Calculations on NaTe6Zr3 in No. 164 with r2SCAN+rVV10 yield a crystallographic density D_x of 5.96 g/cm³, a formation energy ΔE_cp relative to the most competing phases of 2 meV per atom, a cohesive energy E_c of 4.50 eV per atom and a D(E_F) of 0.35 per eV per atom.
With r2SCAN, we obtain for CeIrZn2 in No. 63 a crystallographic density D_x of 10.36 g/cm³, a formation energy ΔE_cp relative to the most competing phases of 0 meV per atom, a cohesive energy E_c of 4.09 eV per atom and a D(E_F) of 0.57 per eV per atom.
Calculations on CCrMo in No. 14 with PBEsol yield a shear elastic modulus of 148 GPa and an E-modulus of 382 GPa.
With DD-r2SCANH with spin-orbit coupling, we obtain for CuAlTe2 (copper aluminum telluride) in No. 122 a DD-r²SCANH direct–fundamental gap difference E_g,dir − E_g of 0.00 eV.
With rev-vdW-DF2, we obtain for Sr2N in R-3m a crystallographic density D_x of 3.63 g/cm³, a formation energy ΔE_cp relative to the most competing phases of -88 meV per atom and a D(E_F) of 0.34 per eV per atom. When it is measured, the density is 3.547 g/cm³ (X-ray).
Calculations on CoAs in P63/mmc with r2SCAN yield a shear elastic modulus of 85 GPa and an E-modulus of 214 GPa.
Calculations on PtO (platinum monoxide) in No. 131 with r2SCAN yield a V/N of 12.9 Å³ per atom. As measured, it has a volume of 12.34 Å³/atom (diffraction).
Calculations on Ag3Sr7 in No. 186 with r2SCAN yield a V/N of 40.7 Å³ per atom.
Calculations on ErPt (210) in No. 62 with r2SCAN yield an E_surf of 1.20 J/m2.
Calculations on ordered Hf2.5Zr0.5N2 in No. 12 with r2SCAN+rVV10 yield a formation energy from the elements of -1.60 eV per atom.
Calculations on Mn9Co8CdAl18 in C2/m with r2SCAN yield a V/N of 12.9 Å³ per atom.
Calculations on FeAl2O4 in I41/amd with r2SCANh yield a V/N of 9.6 Å³ per atom. Experimentally, FeAl2O4 (Fd-3m) has a volume of 9.69 Å³/atom (diffraction).
With r2SCAN, we obtain for Ca2BeN2 in I4/mmm a V/N of 14.4 Å³ per atom.
With r2SCAN+rVV10, we obtain for EuSb2Zn2 (10-11) in No. 164 an E_surf of 0.50 J/m2.
Calculations on CaF4La2S2 in No. 139 with r2SCAN yield a V/N of 17.2 Å³ per atom.
With r2SCAN, we obtain for the (211) surface of CrCoGa2 in Fm-3m a work function φ of 4.41 eV.